Simulation summary

Calculations on cubic AlSb (F-43m) with r2SCAN+D4 (remark: without LO-TO splitting) yield a highest-frequency Γ mode without LO–TO splitting of 318 cm^-1. Experimentally, AlSb (F-43m) has a highest zone-centre phonon of 319 cm⁻¹ (infrared reststrahlen reflectivity).
Calculations on cubic CdTe with HSE06+D3 (remark: without LO-TO splitting) yield a highest-frequency Γ mode without LO–TO splitting of 150 cm^-1. When CdTe (F-43m) is measured, the highest zone-centre phonon is 141 cm⁻¹ (Raman scattering).
With revPBE+D3, we obtain for ErPO4 (I41/amd) (remark: without LO-TO splitting) a highest-frequency Γ mode without LO–TO splitting of 1035 cm^-1. Experiment gives ErPO4 (I41/amd) a highest zone-centre phonon of 1058 cm⁻¹ (295 K, micro-Raman).
Calculations on B20 FeSi with PBEsol, harmonic, on the crystal relaxed again in that (remark: without LO-TO splitting) yield a highest-frequency Γ mode without LO–TO splitting of 476 cm^-1. In the lab, it shows a highest zone-centre phonon of 454 cm⁻¹ (cubic B20, single crystal, 4 K, far-infrared reflectivity).
Calculations on wolframite-type MnWO4 with MS2 (remark: without LO-TO splitting) yield a highest-frequency Γ mode without LO–TO splitting of 823 cm^-1. Experimentally, it has a highest zone-centre phonon of 885 cm⁻¹ (Raman and IR spectroscopy).
With PET-OMAD, harmonic, on a structure that the potential relaxed and DFT didn't, we obtain for rock-salt SrO (remark: without LO-TO splitting) a highest-frequency Γ mode without LO–TO splitting of 196 cm^-1. In experiments on SrO (Fm-3m), the highest zone-centre phonon is 227 cm⁻¹ (infrared dielectric response).
Calculations on rock-salt SrSe (Fm-3m) with BEEF-vdW (remark: without LO-TO splitting) yield a highest-frequency Γ mode without LO–TO splitting of 124 cm^-1. In the lab, it shows a zone-centre TO phonon of 141 cm⁻¹.
Calculations on orthorhombic YFeO3 (Pnma) with PBE (remark: without LO-TO splitting) yield a highest-frequency Γ mode without LO–TO splitting of 543 cm^-1.
With PET-OMAD, harmonic, on a structure that the potential relaxed and DFT didn't, we obtain for orthorhombic K2SO4 (remark: without LO-TO splitting) a highest-frequency Γ mode without LO–TO splitting of 1136 cm^-1. Experiment gives it a highest zone-centre phonon of 1146 cm⁻¹ (powder, Raman).
Calculations on cubic ZnCr2O4 (Fd-3m) with r2SCAN0 (remark: without LO-TO splitting) yield a highest-frequency Γ mode without LO–TO splitting of 724 cm^-1. Measurements on it find a highest zone-centre phonon of 688 cm⁻¹ (cubic spinel, single crystal, 300 K, Raman scattering).
With BLYP, we obtain for perovskite TbMnO3 (remark: without LO-TO splitting) a highest-frequency Γ mode without LO–TO splitting of 602 cm^-1. In the lab, it shows a highest zone-centre phonon of 612.2 cm⁻¹ (powder, polarized micro-Raman at room temperature).
Calculations on rock-salt CaS with HSE06 (remark: without LO-TO splitting) yield a highest-frequency Γ mode without LO–TO splitting of 225 cm^-1. In experiments on it, the highest zone-centre phonon is 229 cm⁻¹ (single crystal, infrared reflection).
Calculations on zinc-blende InAs with revTPSS (remark: without LO-TO splitting) yield a highest-frequency Γ mode without LO–TO splitting of 204 cm^-1. When it is measured, the highest zone-centre phonon is 216.3 cm⁻¹ (Raman line scan).
With PET-OMat, harmonic, on a structure that the potential relaxed and DFT didn't, we obtain for orthorhombic Ba2YCu3O7 (Pmmm) (remark: without LO-TO splitting) a highest-frequency Γ mode without LO–TO splitting of 555 cm^-1.
With LAK, we obtain for cubic BaZrO3 (Pm-3m) (remark: without LO-TO splitting) a highest-frequency Γ mode without LO–TO splitting of 479 cm^-1. Measurements on BaZrO3 (Pm-3m) find a highest zone-centre phonon of 516 cm⁻¹ (cubic perovskite, single crystal, infrared reflectivity with Kramers-Kronig analysis).
Calculations on monoclinic NiWO4 with PET-OMat, harmonic, on a structure that the potential relaxed and DFT didn't (remark: without LO-TO splitting) yield a highest-frequency Γ mode without LO–TO splitting of 846 cm^-1. When it is measured, the highest zone-centre phonon is 887 cm⁻¹ (powder, Raman scattering).
Calculations on diamond cubic Si with rev-vdW-DF2 (remark: without LO-TO splitting) yield a highest-frequency Γ mode without LO–TO splitting of 506 cm^-1. Experimentally, Si (Fd-3m) has a highest zone-centre phonon of 520 cm⁻¹ (Raman scattering).
Calculations on rock-salt CaSe (Fm-3m) with HSEsol (remark: without LO-TO splitting) yield a highest-frequency Γ mode without LO–TO splitting of 185 cm^-1. As measured, CaSe (Fm-3m) has a highest zone-centre phonon of 168 cm⁻¹ (single crystal, infrared reflection).
Calculations on KTaO3 (Pm-3m) with r2SCAN+rVV10 (remark: without LO-TO splitting) yield a highest-frequency Γ mode without LO–TO splitting of 541 cm^-1. Experimentally, KTaO3 (Pm-3m) has a highest zone-centre phonon of 838 cm⁻¹ (cubic perovskite, 295 K, infrared reflectance).
Calculations on rock-salt RbF (Fm-3m) with HSE06+D3 (remark: without LO-TO splitting) yield a highest-frequency Γ mode without LO–TO splitting of 165 cm^-1. Experiment gives it a highest zone-centre phonon of 156 cm⁻¹ (far-infrared reflection).
Calculations on monteponite (CdO) with HSE06+D3 (remark: without LO-TO splitting) yield a highest-frequency Γ mode without LO–TO splitting of 274 cm^-1. Experimentally, it has a highest zone-centre phonon of 262 cm⁻¹ (rocksalt, infrared measurements).
With BLYP, we obtain for orthorhombic Al2W3O12 (Pbcn) (remark: without LO-TO splitting) a highest-frequency Γ mode without LO–TO splitting of 1002 cm^-1.
Calculations on rock-salt NaCl with HSE06 (remark: without LO-TO splitting) yield a highest-frequency Γ mode without LO–TO splitting of 157 cm^-1. As measured, NaCl (Fm-3m) has a highest zone-centre phonon of 164 cm⁻¹ (film, far-infrared transmission).
With optB86b-vdW, we obtain for ilmenite-type MgTiO3 (remark: without LO-TO splitting) a highest-frequency Γ mode without LO–TO splitting of 703 cm^-1. Experiment gives it a highest zone-centre phonon of 714 cm⁻¹ (powder, 293 K, Raman spectroscopy).
Calculations on orthorhombic Sb2Se3 (Pnma) with rVV10 (remark: without LO-TO splitting) yield a highest-frequency Γ mode without LO–TO splitting of 205 cm^-1. Measurements on it find a highest zone-centre phonon of 213 cm⁻¹ (at 300 K, by Raman spectroscopy, on a single crystal).
With PBE, we obtain for skutterudite CoAs3 (Im-3) (remark: without LO-TO splitting) a highest-frequency Γ mode without LO–TO splitting of 307 cm^-1.
With LDA, we obtain for nine-layer rhombohedral BaRuO3 (remark: without LO-TO splitting) a highest-frequency Γ mode without LO–TO splitting of 716 cm^-1. When it is measured, the highest zone-centre phonon is 625 cm⁻¹ (9-layer polytype, single crystal, 300 K, Raman scattering).
Calculations on normal spinel ZnFe2O4 with r2SCAN+D3 (remark: without LO-TO splitting) yield a highest-frequency Γ mode without LO–TO splitting of 657 cm^-1. As measured, it has a highest zone-centre phonon of 647 cm⁻¹ (spinel, 300 K, Raman spectroscopy).
Calculations on c-BAs with PBE+D3 (remark: without LO-TO splitting) yield a highest-frequency Γ mode without LO–TO splitting of 698 cm^-1. When it is measured, the highest zone-centre phonon is 697.7 cm⁻¹ (zinc blende, single crystal, Raman spectroscopy).
With rev-vdW-DF2, we obtain for Ta4AlC3 MAX phase (remark: without LO-TO splitting) a highest-frequency Γ mode without LO–TO splitting of 713 cm^-1. Experiment gives it a highest zone-centre phonon of 685 cm⁻¹ (α, highest Raman-active mode, E1g, Raman spectroscopy).
With r2SCAN+D3, we obtain for rock-salt YbS (remark: without LO-TO splitting) a highest-frequency Γ mode without LO–TO splitting of 237 cm^-1. Measurements on it find a zone-centre TO phonon of 203 cm⁻¹ (77 K, IR).
Calculations on wurtzite BeO (P63mc) with MS2 (remark: without LO-TO splitting) yield a highest-frequency Γ mode without LO–TO splitting of 888 cm^-1. Experiment gives it a highest zone-centre phonon of 1097 cm⁻¹ (bromellite, Raman).